Computed values

According to HSE12s, trigonal Hf2S3Se3Sn (space group P3m1) has a calculated E_g^dir of 2.003 eV.

At the MACE-MPA-0 (machine-learned potential) level, rhombohedral O8TaV3 (space group R-3) (remark: doubtful: it relaxed to a cell whose proportions differ from the given one's by over 8%) shows a volume of 10 Å³/atom.

At the PBEsol level, tetragonal AuPd12Sn3 (space group P4/mmm) shows a volume of 16 Å³/atom.

At the r2SCAN level, orthorhombic Hf3Ti3V2 (space group Immm) shows a longest Ti–neighbour distance in the first coordination sphere of 3.548 Å.

At the DD-r2SCANH level, Cs3KAg2As2 (space group Pm) shows a calculated E_g^dir of 1.986 eV.

According to PET-OMat-S (machine-learned potential), hexagonal Br3H4MnN (space group P6_3) (remark: not the ground state) has a formation energy per atom of -0.7 eV per atom.

According to HSE06, orthorhombic AuTa3 (space group Cmmm) (8 GPa) has a volume of 17 Å³/atom. Measurements on AuTa3 (Pm-3n) at ambient pressure find a volume of 17.78 Å³/atom (diffraction).

According to PET-OMat-S (machine-learned potential), trigonal Au5Bi2CuGa2 (space group P3m1) has a bulk modulus B_0 of 60 GPa.